First-principles data

Br$_{2}$CsI (R$\bar{3}$m), (10$\bar{1}$0) slab, 7.4 Å thick film
functional: DFT (LDA)
calculated E$_{g}$^dir: 1.780 eV

AsGaInP (Pmm2), (010) slab, 6.1 Å thick film
functional: HISS
calculated E$_{g}$^dir: 1.603 eV

As$_{2}$BaLi$_{4}$ (R$\bar{3}$m), (10$\bar{1}$1) slab, 11.4 Å thick film
functional: HISS
calculated E$_{g}$^dir: 2.022 eV

AuGaSe2 (Pna21), (010) surface, 12.8 Å film
functional: hybrid DFT (HSE06)
calculated E$_{g}$^dir: 2.532 eV

Cs2PdS2 (Immm), (010) surface, 7.4 Å film
functional: r2SCAN+SOC
calculated E$_{g}$^dir: 1.580 eV

InO$_{3}$Y (Pnma), (100) slab, 5.8 Å thick film
functional: hybrid DFT (HSE06)
calculated E$_{g}$^dir: 3.349 eV

S$_{4}$SnTe (Pmn2$_{1}$), atomically thin sheet, number of layers: 3
functional: HISS
calculated E$_{g}$^dir: 1.735 eV
hole effective mass (harmonic mean over directions): 0.514 m_e

Se$_{2}$Zr (R$\bar{3}$m), atomically thin sheet, number of layers: 3
functional: r2SCAN+D3(BJ)-ATM
calculated E$_{g}$^dir: 1.409 eV
experiment: bulk Se2Zr (P-3m1): smallest direct gap 1.61 eV

Ge$_{2}$InKO$_{6}$ (C2/c), (001) slab, 5.4 Å thick film
functional: hybrid DFT (HSE06)
calculated E$_{g}$^dir: 2.597 eV

FeGaMnMo (F$\bar{4}$3m)
functional: HISS
remark: doubtful
calculated E$_{g}$^dir: 0.886 eV

Cd2OSe (Cmc21), (110) surface, 7.2 Å film
functional: HSEsol
remark: doubtful: the cells may differ in a second way, such as a distortion that only some of them made, so their differences needn't come from the stated change
calculated E$_{g}$^dir: 2.109 eV

AuCsSe$_{3}$ (C2/c), (100) slab, 9.1 Å thick film
functional: hybrid DFT (HSE06)
calculated E$_{g}$^dir: 2.193 eV

Al$_{2}$Ga$_{2}$PSb$_{3}$ (Cm), (010) slab, 6.3 Å thick film
functional: DFT (PBEsol)
remark: doubtful: the gap is so narrow that the bands may be crossed or inverted
calculated E$_{g}$^dir: 0.194 eV

Cd3ZnSe3Te (Cm), (010) surface, 8.6 Å film
functional: hybrid DFT (HSE06)
calculated E$_{g}$^dir: 2.420 eV

CdMgTe$_{3}$Zn (Imm2), (010) slab, 11.2 Å thick film
functional: hybrid DFT (HSE06)
calculated E$_{g}$^dir: 2.536 eV

AlPo$_{2}$Tl (I4/mcm), (101) slab, 10.7 Å thick film
functional: hybrid DFT (HSE06)
calculated E$_{g}$^dir: 1.222 eV